Simulation summary

At the DFT-PBEsol level, Ba3CdO4 (Amm2) shows a volume of 19.6 Å³ per atom. At the DFT-PBEsol level, Cs2MgGeS4 (I-42m, tetragonal) shows a lowest zone-center optical phonon frequency (negative if imaginary) of 39.32 1/cm, a mean high-frequency relative permittivity of 4.403, a static refractive index n(0) averaged over directions of 2.098 and a birefringence (ne − no) of 0.118. At the DFT-PBEsol level, the Ir-Co-Ag compound Ir2Co3Ag (P3m1, trigonal) shows a net spin moment of 0.98 μ_B/atom. At the DFT-r2SCAN level, Sr4BiSbBr2 (P21/m, monoclinic) shows a heat of formation of -1.70 eV atom⁻¹. At the vdW-DF-cx level, magnesium silver aluminum telluride (Mg2AgAlTe4) (I-42m, tetragonal) shows a hole eff. mass (directional harmonic avg.) of 0.425 mₑ. At the DFT (LDA) level, the Y-Zn-In compound Y2ZnIn (Fm-3m, cubic) (remark: doubtful: it includes the strain energy of another functional's geometry) shows a relative energy vs. the P4/mmm polymorph of 17.56 meV per atom. According to PET-OMat-S (machine-learned potential), calcium platinum phosphide (CaPtP6) (C2/m, monoclinic) has a shear modulus (VRH average) of 21.90 GPa, a Hill Young's modulus EH of 56.14 GPa, a Voigt-Reuss-Hill Poisson ratio ν_VRH of 0.281, a polycrystalline longitudinal sound velocity of 4.198 km s⁻¹, an isotropic aggregate VS of 2.315 km s⁻¹ and a Debye temperature derived from elastic moduli of 276.7 K. According to DFT-PBEsol, Wadsley–Roth Nb12WO33 (+0.5% biaxial strain parallel to (100)) has a strain-induced change in total energy of 0.370 meV per atom and a mean in-plane stress (negative in compression) of 0.985 GPa. At the DFT (LDA) level, lead molybdenum fluoride (PbMoF6) (I4/m, tetragonal) shows a near-Fermi-level density of states (DOS, window half-width ≈ 0.2 eV) of 0.931 states/eV per atom, a spin polarisation in the vicinity of the Fermi level of 100 %, a highest spin moment of any atom of 1.576 Bohr magnetons and a relative energy vs. the R-3m polymorph of 92.76 meV per atom. At the PET-OMat-S+D3(BJ) (machine-learned potential) level, In2Ga2S5Se (C2) (remark: without LO-TO splitting) shows an ω_max(Γ) of 344 1/cm. At the rSCAN level, scheelite-type BaMoO4 (I41/a, tetragonal) (+1.5% biaxial strain parallel to (001)) shows a calculated Eg (direct) of 4.547 eV. In the lab, unstrained BaMoO4 (scheelite, I41/a) shows an optical gap of 4.3 eV (powder, solid-state synthesis at 900 C, crystallite size 154 nm, UV-Vis absorption). At the TPSS level, TiMoCN (R3m, rhombohedral) (under 9 GPa pressure) shows a near-Fermi-level density of states (DOS, window half-width ≈ 0.2 eV) of 0.378 states/eV per atom and a mean magnitude of the group velocity on the Fermi surface of 5.439 10⁵ m/s. At the DFT-r2SCAN level, double perovskite Sr2YTaO6 (under 12 GPa pressure) shows a longest Sr bond length in the first coordination shell of 2.851 Å and a volumetric strain of -6.637 %. At the DFT-PBEsol level, Sr4PBiS (I4mm, tetragonal) shows a volume of 34.3 Å³ per atom. At the WC level, zincblende MgTe shows a volume of 33.5 Å³ per atom. In experiments on MgTe (P63mc), the volume is 32.42 Å³/atom (diffraction). At the DD-PBE0 level, C6H8N10O10 (P-1, triclinic) (-0.5% biaxial strain parallel to (001)) shows a calculated Eg (direct) of 5.076 eV.